Simulation summary

Formula & Space group & Case & lab value & Theory & Remark & Result \\
\hline
HfVP & P-62m & - & - & PBEsol & - & formation energy -1.07 eV/atom \\
AlGa3P4 & P3m1 & [0001]–[1-100] shear strain: +5.4% & - & PBEsol & - & energy relative to the unstrained cell 7.358 meV/atom; shear stress 2.151 GPa \\
La4N2Te3 & C2/c & - & - & r2SCAN & without LO-TO splitting & highest zone-center phonon 495 cm-1 \\
CdZnSe2 & P3m1 & - & CdZnSe2 (alloy, F-43m): band gap = 2.1 eV (experimental value quoted from Adachi's 2009 compilation) & HISS & - & theoretical band gap 2.07 eV \\
La3ScO6 & R-3 & - & - & MACE-MPA-0 (machine-learned potential) & - & volume 16.6 Å³/atom \\
YSb & P63/mmc & - & - & PBEsol & - & lowest optical phonon at the zone centre (negative if imaginary) 124.7 cm⁻¹ \\
Y2ScNiCu2Al3 & Amm2 & - & - & HSE12s & - & volume 18.3 Å³/atom \\
TiMoN & Pmn21 & - & - & HSE06 & - & volume 11.8 Å³/atom \\
MgTi2O4 & Fd-3m & +2% uniaxial deformation along [001] & - & PBEsol & - & density of states within about 0.4 eV of the Fermi level 0.577 states/eV per atom; energy relative to the unstrained cell 1.722 meV/atom; uniaxial stress, positive in tension 2.687 GPa \\
WO3 & Pbcm & -1.5% uniaxial strain along [100] & - & PBEsol & - & lowest optical phonon at the zone centre (negative if imaginary) -94.02 cm⁻¹ \\
HfRhPtGa & I-4m2 & - & - & PBEsol & - & bulk modulus 208 GPa \\
ZnInAsSe & R3m & - & - & PBEsol+D3 & - & bulk modulus 64 GPa \\
AgMgZn4 & P-6 & - & - & RPA@r²SCAN & doubtful: the cell and its end members may not have kept one structure & energy of mixing from AgZn5 and AgMg5 in the P-62m structure -17.36 meV/atom \\
Zr3S3Se2Te & P3m1 & -1.6% equibiaxial strain in (0001) & - & r²SCAN+D3(BJ) & - & lowest optical phonon at the zone centre (negative if imaginary) 22.02 cm⁻¹ \\
MgYNO & P4/mmm & - & - & LDA & doubtful & hole mass (harmonic mean over directions) 0.292 m_e \\
SnSiO4 & P1 & - & - & vdW-DF-C09 & doubtful: it includes the strain energy of another functional's geometry & formation energy -1.94 eV/atom \\
Zn4S3Se & I4/mmm & - & - & r2SCAN & - & volume 16.9 Å³/atom \\
Y2TeSeF2 & C2/m & - & - & HSE06 & - & theoretical band gap 1.61 eV \\
YZrP2 & R-3m & - & - & rMS-RPBEl & - & density of states within about 0.2 eV of the Fermi level 0.379 states/eV per atom; mean Fermi velocity 6.361 10⁵ m/s \\
RbNaMgO2 & C2/c & 5 GPa & - & PBEsol & - & lowest optical phonon at the zone centre (negative if imaginary) 66.12 cm⁻¹; mean electronic relative permittivity 3.102; long-wavelength refractive index (mean over directions) 1.761 \\
Hf3Mo2WN6 & R32 & - & - & r2SCAN & doubtful: the cell and its end members may not have kept one structure & energy of mixing from HfWN2 and HfMoN2 in the P-6m2 structure -7.996 meV/atom \\
TiAgCu4 & F-43m & [001]–[110] shear strain: +1.5% & - & PBEsol & - & density of states within about 0.2 eV of the Fermi level 0.692 states/eV per atom; energy relative to the unstrained cell 0.739 meV/atom; shear stress 1.202 GPa \\
Mo3Ir2Cu3 & Amm2 & - & - & LDA & - & density of states within about 0.2 eV of the Fermi level 1.006 states/eV per atom \\
AgCdAlSe3 & Cm & - & - & LDA & - & volume 24.9 Å³/atom \\
ZrTaSnS6 & P3m1 & 2 GPa & - & HSE06+D3(BJ) & - & volume 19.5 Å³/atom \\
Ca2AuBi & Fm-3m & -2.25% equibiaxial strain in (001) & - & HSE06 & doubtful: the gap is so narrow that the bands may be crossed or inverted & theoretical smallest direct gap 0.038 eV \\
HfTiRu2 & Fm-3m & +2.4% equibiaxial strain in (001) & - & SevenNet-0 (machine-learned potential) & without LO-TO splitting & highest zone-center phonon 172 cm-1 \\
BeAl2Se4 & I-4 & - & - & r2SCAN & - & mean electronic relative permittivity 5.533; long-wavelength refractive index (mean over directions) 2.352; birefringence (extraordinary less ordinary index) 0.008 \\
Na2MgGeSe4 & I-4 & 1 GPa & - & LDA & doubtful: it relaxed to a cell whose proportions differ from the given one's by over 8% & volume 24.5 Å³/atom \\
Nb2W5 & R-3m & +1% biaxial strain in the (0001) plane & - & AM05 & - & density of states within about 0.2 eV of the Fermi level 0.380 states/eV per atom; energy relative to the unstrained cell 4.256 meV/atom; mean in-plane stress, positive in tension 4.417 GPa \\
KAgAsCl6 & C2 & - & - & r2SCAN & without LO-TO splitting & highest zone-center phonon 299 cm-1 \\
Al3NbO7 & Cmcm & - & - & PBEsol & without LO-TO splitting & highest zone-center phonon 1081 cm-1 \\